First-principles data

HfPt2Cu (P4/mmm) by MACE-MPA-0 (machine-learned potential) (remark: without LO-TO splitting) => maximum zone-center phonon frequency (no LO-TO splitting) 175 cm-1
rhombohedral Al2In2PSb3 (R3m, #160) by MACE-MPA-0 (machine-learned potential) (remark: without LO-TO splitting) => maximum zone-center phonon frequency (no LO-TO splitting) 387 cm-1
Zr2Pt2Se7Te (P3m1) by rVV10 (remark: without LO-TO splitting) => maximum zone-center phonon frequency (no LO-TO splitting) 242 cm-1
ZnCd4S2Se3 (R3m), +1% biaxial strain in the (0001) plane by Stillinger-Weber (force field) (remark: without LO-TO splitting) => maximum zone-center phonon frequency (no LO-TO splitting) 399 cm-1
monoclinic NbLaO4 by GGA-PBEsol (remark: without LO-TO splitting) => maximum zone-center phonon frequency (no LO-TO splitting) 783 cm-1; vs measured: highest zone-centre phonon 803 cm⁻¹ (at room temperature, by Raman spectroscopy, on a polycrystal)
tetragonal CuSrSeF (P4/nmm, #129), under uniaxial strain of +2% in the [110] direction by HISS (remark: without LO-TO splitting) => maximum zone-center phonon frequency (no LO-TO splitting) 308 cm-1
tetragonal CrMoN (P4/nmm, #129), constrained to the NbCrN lattice by HSE12s (remark: without LO-TO splitting) => maximum zone-center phonon frequency (no LO-TO splitting) 550 cm-1
tetragonal CdBeO2 (I-42d, #122), at p = 3 GPa by GGA-PBEsol (remark: without LO-TO splitting) => maximum zone-center phonon frequency (no LO-TO splitting) 720 cm-1
rhombohedral MgBaS2O8 (R-3, #148) by r2SCAN meta-GGA (remark: without LO-TO splitting) => maximum zone-center phonon frequency (no LO-TO splitting) 1167 cm-1
Ga5N2As2Sb (R3m) by PET-OMAD-S (machine-learned potential) (remark: without LO-TO splitting) => maximum zone-center phonon frequency (no LO-TO splitting) 585 cm-1
monoclinic ThSe2Cl2 (C2/m, #12), biaxially strained by +1.5% in the (001) plane by r2SCAN+D3(BJ) (remark: without LO-TO splitting) => maximum zone-center phonon frequency (no LO-TO splitting) 293 cm-1
orthorhombic ZnPdRuY2 (Imm2, #44) by PET-OMat-S (machine-learned potential) (remark: without LO-TO splitting) => maximum zone-center phonon frequency (no LO-TO splitting) 220 cm-1
tetragonal AgLaMg4 (P4/mmm, #123) by GGA-PBEsol (remark: without LO-TO splitting) => maximum zone-center phonon frequency (no LO-TO splitting) 249 cm-1
tetragonal Fe2CrCSn (P4/mmm, #123), under uniaxial strain of +3% in the [001] direction by r2SCAN meta-GGA (remark: without LO-TO splitting) => maximum zone-center phonon frequency (no LO-TO splitting) 604 cm-1
orthorhombic W3TaN4 (Amm2, #38) by GGA-PBEsol (remark: without LO-TO splitting) => maximum zone-center phonon frequency (no LO-TO splitting) 598 cm-1
trigonal Ag2PdI6 (P-31m, #162) by PET-MAD-S 1.6 (machine-learned potential) (remark: without LO-TO splitting) => maximum zone-center phonon frequency (no LO-TO splitting) 159 cm-1
rhombohedral Au3Pt2 (R-3m, #166) by MACE-MPA-0 (machine-learned potential) (remark: without LO-TO splitting) => maximum zone-center phonon frequency (no LO-TO splitting) 141 cm-1
tetragonal Cd4BeSe5 (I-4, #82), at p = 2 GPa by GGA-PBEsol (remark: without LO-TO splitting) => maximum zone-center phonon frequency (no LO-TO splitting) 481 cm-1
Sn3Be3Se4Te2 (P3m1) by r2SCAN meta-GGA (remark: without LO-TO splitting) => maximum zone-center phonon frequency (no LO-TO splitting) 544 cm-1
D019 GaFe3 (P63/mmc, #194) by r2SCAN meta-GGA (remark: without LO-TO splitting) => maximum zone-center phonon frequency (no LO-TO splitting) 306 cm-1
rhombohedral Al3Pt4La (R-3m, #166), (11-20) plane strained biaxially by +2.25%, remaining dimensions unchanged by GGA-PBEsol (remark: without LO-TO splitting) => maximum zone-center phonon frequency (no LO-TO splitting) 338 cm-1
InGa5BP7 (R3m) by r2SCAN meta-GGA (remark: without LO-TO splitting) => maximum zone-center phonon frequency (no LO-TO splitting) 720 cm-1
rhombohedral PdCoGe4 (R-3m, #166), (0001) plane strained biaxially by -3%, remaining dimensions unchanged by r2SCAN meta-GGA (remark: without LO-TO splitting) => maximum zone-center phonon frequency (no LO-TO splitting) 275 cm-1
tetragonal LiNiYSi2 (I-4m2, #119) by MACE-MPA-0 (machine-learned potential) (remark: without LO-TO splitting) => maximum zone-center phonon frequency (no LO-TO splitting) 502 cm-1